Simulation summary

Formula & Symmetry & Case & Method & Volume per atom [Å³/atom] & experimental value \\
\hline
PtRhO$_3$F & Pm & - & r²SCAN & 10.9 & - \\
NaMn$_2$AlO$_6$ & Cmcm & - & r2SCAN+rVV10 & 11.5 & - \\
Li$_4$CaPb$_2$ & R$\bar{3}$m & no spin & r²SCAN & 21.3 & - \\
Cs$_2$BeCrCl$_6$ & P$\bar{1}$ & - & r2SCAN+rVV10 & 27.6 & - \\
Pb$_3$Bi$_2$Sn$_3$S$_9$ & R3m & - & r2SCAN+rVV10 & 25.5 & - \\
NaGd4As3S2 & R-3m & - & r2SCAN+rVV10 & 24.6 & - \\
Na$_3$CrO$_4$ & I$\bar{4}$2m & - & r²SCAN & 14.5 & - \\
CsLu$_2$F$_7$ & Cmmm & - & r²SCAN & 17.0 & - \\
Ba$_6$EuTe$_7$ & R$\bar{3}$ & - & GGA-PBE & 42.8 & - \\
ScAsO$_4$ & I4$_1$/a & - & r²SCAN & 10.3 & - \\
Pa2N2Po & I4/mmm & - & r²SCAN & 20.4 & - \\
HfF$_4$ & Cmcm & - & r²SCAN & 11.2 & HfF4 (C2/c): volume = 11.89 Å³/atom (diffraction) \\